Calculated properties

Q: What does DFT-LDA give for the Ag-Cu-Au compound Ag5Cu2Au in Pmm2, orthorhombic?
A: The calculated band-gap energy is 0.00 eV.

Task: estimate the HSE result for the (010) surface of Pb4SSe3 in C2/m (10.7 Å film).
Answer: calculated band-gap energy 0.78 eV

Task: estimate the HISS result for the Nb-V-Ir compound Nb4VIr5 in P4/mmm, tetragonal.
Answer: calculated band-gap energy 0.00 eV

Q: What does rVV10 give for a nanosheet of AuAsTe in Pca2_1, orthorhombic (number of layers: 1)?
A: The calculated band-gap energy is 0.55 eV.

Q: What does HSE06+D3 give for a nanosheet of zirconium tin selenide ZrSn3Se8 in P2/m, monoclinic (layer count 2)?
A: The calculated band-gap energy is 0.92 eV.

Q: What does HSE give for a (110) slab of Ta-Nb-Mo-Mn compound TaNbMoMn in F-43m, cubic (film thickness 6.6 Å)?
A: The calculated band-gap energy is 0.00 eV.

Q: What does HISS give for the nickel indium carbide Ni6In2C in Fm-3m, cubic?
A: The calculated band-gap energy is 0.00 eV.

Task: estimate the HSE result for V4AgTe8 in F-43m.
Answer: calculated band-gap energy 0.00 eV

Task: estimate the HSE12s result for CaCo2BP(100) surface in I4mm, tetragonal (film thickness 5.4 Å).
Answer: calculated band-gap energy 0.00 eV

Task: estimate the HISS result for a (100) slab of vanadium oxide VO in P4/nmm, tetragonal (film thickness 9.8 Å).
Answer: calculated band-gap energy 0.00 eV

Task: estimate the HSE result for Ca2Pb4Te3Se3 in Pmmm, orthorhombic.
Answer: calculated band-gap energy 1.33 eV

Task: estimate the HSE06+D3 result for a nanosheet of Li2SeI6 in R-3, rhombohedral (layer count 2).
Answer: calculated band-gap energy 2.58 eV

Task: estimate the DFT-LDA result for Ta3MoRh2Co2 in Fmm2.
Answer: calculated band-gap energy 0.00 eV

Q: What does HISS give for Sc5CN4 in I4/m, tetragonal?
A: The calculated band-gap energy is 0.00 eV.

Task: estimate the rev-vdW-DF2 result for ZrGeSSe3 in P1.
Answer: calculated band-gap energy 0.00 eV

Q: What does HSE give for Cs2PbCl2Br2(100) surface in I4/mmm, tetragonal (film thickness 8.4 Å)?
A: The calculated band-gap energy is 3.61 eV.

Task: estimate the HSE result for a (110) slab of Pd-Au-In compound PdAuIn2 in P4/mmm, tetragonal (film thickness 9.4 Å).
Answer: calculated band-gap energy 0.00 eV

Task: estimate the HISS result for α-TiAu(100) surface (film thickness 9.9 Å).
Answer: calculated band-gap energy 0.00 eV

Task: estimate the r²SCAN result for a (010) slab of calcium silver zinc fluoride CaAg2ZnF8 in C2/m, monoclinic (film thickness 6.9 Å) (remark: doubtful: the gap is so narrow that the bands may be crossed or inverted).
Answer: calculated band-gap energy 0.08 eV

Q: What does HSEsol give for a (010) slab of Ta-Ni-Ga compound TaNi4Ga in C2/m, monoclinic (film thickness 11.7 Å)?
A: The calculated band-gap energy is 0.00 eV.

Q: What does HSE give for BeTl2GeTe4(001) surface in I-42m, tetragonal (film thickness 13.1 Å)?
A: The calculated band-gap energy is 0.80 eV.

Q: What does GGA-PBEsol give for the Ir-Rh-Al compound IrRhAl2 in Fm-3m, cubic?
A: The calculated band-gap energy is 0.00 eV.

Task: estimate the HSE result for W3Mo2Ge2Si8(001) surface in C2/m, monoclinic (film thickness 11.4 Å).
Answer: calculated band-gap energy 0.00 eV

Q: What does HSE give for a (001)-oriented slab of lanthanum palladium germanide LaPdGe2 (thickness of about 9 Å, with substitution of the outermost La by Y)?
A: The calculated band-gap energy is 0.00 eV.

Q: What does rVV10 give for PdBiAs in P213?
A: The calculated band-gap energy is 0.00 eV.

Q: What does rev-vdW-DF2 give for a (100) film of LaPdSb2 (about 9 Å thick, with Sn for the outermost Sb)?
A: The calculated band-gap energy is 0.00 eV.

Q: What does HSE give for a (10-10) slab of La-Ir-Ag compound La2IrAg in R-3m, rhombohedral (film thickness 12.1 Å)?
A: The calculated band-gap energy is 0.00 eV.

Q: What does HSE give for MgZnSi2O6(001) surface in C2/c, monoclinic (film thickness 9.9 Å)?
A: The calculated band-gap energy is 4.24 eV.

Q: What does HSE give for In3Ga3P2Sb4 in C222, orthorhombic?
A: The calculated band-gap energy is 0.38 eV.

Q: What does GGA-PBEsol give for a (010) slab of gallium tantalum oxide GaTaO4 in Pnc2, orthorhombic (film thickness 11.6 Å)?
A: The calculated band-gap energy is 3.27 eV.
Measurements on bulk GaTaO4 (P2/c) find a band gap of 4.61 eV (powder, diffuse reflectance).

Task: estimate the HSE result for WPd12 in Im-3.
Answer: calculated band-gap energy 0.00 eV

Q: What does PBEsol+DMFT give for the Fe-Pt-Ni compound Fe4Pt3Ni in P4/mmm, tetragonal?
A: The calculated band-gap energy is 0.00 eV.